DFT results

Within SevenNet-0 (machine-learned potential), ScInAl2N4 in P-4m2 (at 2.5 GPa) is found to have a V/N of 13 Å³ per atom.
NaDyS2 in R-3m (-1% biaxial strain in the (11-20) plane) was studied in MACE-MPA-0 (machine-learned potential), where its V/N equals 23 Å³ per atom.
Within PBE0, MgCd2Zn4O7 in Cm (+1% biaxial strain in the (001) plane) is found to have a V/N of 11 Å³ per atom.
Within PET-MAD-S 1.6 (machine-learned potential), GaAl2BN4 in I-4 (-1% biaxial strain in the (001) plane) is found to have a V/N of 9 Å³ per atom.
Within MACE-MPA-0 (machine-learned potential), Lu3ScS8 in P1 is found to have a V/N of 21 Å³ per atom.
As measured, unstrained Li3CeBi2 (P-3m1) has a volume of 23.63 Å³/atom (200 K, diffraction). Within r2SCAN meta-GGA, Li3CeBi2 in P-3m1 (-1.5% biaxial strain in the (10-10) plane) is found to have a V/N of 24 Å³ per atom.
Within r2SCAN meta-GGA, Ni2AuGa in Cmmm is found to have a V/N of 13 Å³ per atom.
MnFe2Al3 in P4/mmm was studied in HSE06 hybrid DFT (remark: doubtful), where its V/N equals 13 Å³ per atom.
ScNiF6 in R-3 (at 1.5 GPa) was studied in r2SCAN+rVV10, where its V/N equals 12 Å³ per atom.
Within r2SCAN meta-GGA, Ti2W3C5 in Amm2 is found to have a V/N of 11 Å³ per atom.
CaMn2Bi2 in P-3m1 was studied in r2SCAN meta-GGA (remark: not the ground state), where its V/N equals 29 Å³ per atom.
Within DFT (PBEsol), KCaAt3 in P63/mmc is found to have a V/N of 47 Å³ per atom.
RbCdInBr6 in P312 was studied in r2SCAN+D3(BJ)-ATM, where its V/N equals 36 Å³ per atom.
Within HSE06 hybrid DFT, Ag4Cd in Immm is found to have a V/N of 18 Å³ per atom.
W2AlC in P63/mmc was studied in r2SCAN+D3(BJ), where its V/N equals 13 Å³ per atom.
Within DFT (PBEsol), AuSnSb in P3m1 is found to have a V/N of 24 Å³ per atom.
Within PET-MAD-S 1.6 (machine-learned potential), CsRbLi2Hg2Te4 in Cmm2 is found to have a V/N of 36 Å³ per atom.
NaPd2H in Fd-3m was studied in r2SCAN meta-GGA, where its V/N equals 16 Å³ per atom.
CaCdZn3Se5 in Imm2 was studied in optPBE-vdW, where its V/N equals 27 Å³ per atom.
Within rVV10, In2S2Te in R3m is found to have a V/N of 26 Å³ per atom.
Hf4RhAu in P4/mmm was studied in DFT (PBEsol), where its V/N equals 19 Å³ per atom.
Within PET-MAD-S 1.6 (machine-learned potential), Ru3GeSi2 in P4/mmm is found to have a V/N of 13 Å³ per atom.
Within r2SCAN meta-GGA, ScIn2AlN4 in R-3m (+1.2% biaxial strain in the (0001) plane) is found to have a V/N of 11 Å³ per atom.
Experiment gives unstrained Cu2ZnSnS4 (I-4) a volume of 20.02 Å³/atom (293 K, diffraction). Cu2ZnSnS4 in I-4 (+1.2% biaxial strain in the (001) plane) was studied in BEEF-vdW, where its V/N equals 21 Å³ per atom.